Calculated properties

Ta2TiSiC4 in P3m1, trigonal was studied in PET-OMAD-S (machine-learned potential), where its lowest zone-center optical phonon frequency (negative if imaginary) equals 63.70 cm⁻¹.
4H-SnS2 (P = 6 GPa) was studied in r2SCAN+D3(BJ), where its calculated minimum direct band gap equals 1.688 eV. Experiment gives SnS2 (CdI2 type, P-3m1) at ambient pressure a smallest direct gap of 2.88 eV (single crystal, forbidden direct transitions, optical absorption).
V4WRu in Cmmm, orthorhombic ((001) biaxial strain, ε∥ = -3%, ε⊥ = 0) was studied in AM05, where its mean density of states in a window of roughly ±0.2 eV centred on EF equals 0.473 states/eV per atom.
NiPd3In2 in P-3m1, trigonal (in the NiCu3In2 lattice) was studied in hybrid DFT (HSE06) (remark: without LO-TO splitting), where its highest optical phonon frequency at Γ equals 236 cm⁻¹.
NiZn5 in R32 was studied in DFT (r2SCAN), where its calculated band gap Eg equals 0.0 eV.
Within PET-OMAD-S+D3(BJ) (machine-learned potential), Al3PAs2 in P63mc, hexagonal (-3% [1-100] uniaxial strain) is found to have a volume per atom of 21 Å³/atom.
In5BiS2Se2Te5 in Cm, monoclinic was studied in r2SCAN+D3(BJ), where its orientationally averaged effective hole mass (harmonic average) equals 0.429 m_0 and its mixing energy relative to Bi6S2Se2Te5 and In6S2Se2Te5 in the C2/m structure equals -4.854 meV per atom.
BaCaN4 in C2, monoclinic ((001) biaxial strain, ε∥ = -3%, ε⊥ = 0) was studied in r2SCAN+D3(BJ), where its mean density of states in a window of roughly ±0.2 eV centred on EF equals 0.443 states/eV per atom.
MgCaTe2 in P4/mmm, tetragonal was studied in DFT (r2SCAN), where its theoretical density equals 4.474 g/cm^3, its average nearest-neighbor distance equals 3.093 Å, its lattice parameter a equals 4.375 Å, its lattice constant c equals 6.198 Å and its mean bond length between the Mg site and its 6 nearest neighbours equals 3.095 Å.
La6Al2O in Fm-3m (+1.5% uniaxial strain along [110]) was studied in hybrid DFT (HSE06), where its mean density of states in a window of roughly ±0.2 eV centred on EF equals 0.705 states/eV per atom, its E_strain equals 1.258 meV per atom and its uniaxial stress (+ tensile, − compressive) equals 0.969 GPa.
Within N12-SX, tetragonal Ru2Ge3 (biaxially strained by -1.5% in the (001) plane) is found to have a calculated band gap Eg of 1.1 eV. Measurements on unstrained Ru2Ge3 (tetragonal high-temperature phase, P-4c2) find a band gap of 0.34 eV (high-temperature phase, gap derived from resistivity, resistivity vs temperature).
half-Heusler LuNiSb in F-43m, cubic was studied in DFT (PBEsol), where its Voigt-Reuss-Hill Poisson ratio ν_VRH equals 0.240, its polycrystalline P-wave velocity equals 4.450 km s⁻¹, its S-wave velocity of the polycrystalline material equals 2.603 km s⁻¹ and its Debye characteristic temperature from elastic data equals 318.2 K. Measurements on it find a longitudinal speed of sound of 4.5 km/s (polycrystal, 295 K, ultrasonic pulse measurement) and a transverse speed of sound of 2.585 km/s (polycrystal, 295 K, ultrasonic pulse measurement).
Within optB88-vdW, LiHg2AlSe4 in I-4, tetragonal is found to have a calculated minimum direct band gap of 1.004 eV.
Within PET-OMat-S+D3(BJ) (machine-learned potential), GaSe2 in P-1, triclinic is found to have a volume per atom of 25 Å³/atom.
HgMg3Se3Te in P3m1, trigonal was studied in AM05, where its orientationally averaged effective hole mass (harmonic average) equals 0.224 m_0.
CuBOSe in Cc, monoclinic (P = 1.5 GPa) was studied in DFT (PBEsol), where its lowest zone-center optical phonon frequency (negative if imaginary) equals 42.35 cm⁻¹, its mean electronic dielectric constant ε∞ equals 8.668 and its static refractive index n(0) averaged over directions equals 2.944.
Within DFT (r2SCAN), Hf2RhAg3 in P4mm is found to have a lowest zone-center optical phonon frequency (negative if imaginary) of 75.70 cm⁻¹.
Within hybrid DFT (HSE06), TaNiAs in P63/mmc, hexagonal is found to have a calculated band gap Eg of 0.0 eV.
Within DFT (PBEsol), BaSrBi2O2S3 in Cm, monoclinic is found to have a formation energy per atom of -1.6 eV/atom.
CdSnTeO6 in P312 was studied in r2SCAN0, where its volume per atom equals 13 Å³/atom.
Mg2Sn2P3As in C2, monoclinic ((001) biaxial strain, ε∥ = +2.25%, ε⊥ = 0) was studied in HISS, where its calculated minimum direct band gap equals 2.108 eV, its E_strain equals 11.55 meV per atom and its average in-plane stress (tensile positive) equals 3.117 GPa.
Within r2SCAN+D3(BJ)-ATM, CsKTe in F-43m is found to have a static relative permittivity of 6.
Nb3MoRu2 in Cmmm, orthorhombic (biaxially strained by +1.5% in the (001) plane) was studied in AM05, where its mean density of states in a window of roughly ±0.2 eV centred on EF equals 0.788 states/eV per atom.
Within r2SCAN+rVV10, orthorhombic Cd2SnO4 (+2.25% [001] uniaxial strain) is found to have a calculated band gap Eg of 1.1 eV.